formula  space group  case  theory  calculated minimum direct band gap [eV]  measured
Li2SbNbO6  R-3  +2% uniaxial strain along [11-20]  GGA-PBEsol  3.209  -
β-quartz SiO2  -  -  HSE06@PBE  7.639  SiO2 (P42/mnm): optical gap 8.75 eV (single crystal, 290 K, optical absorption threshold)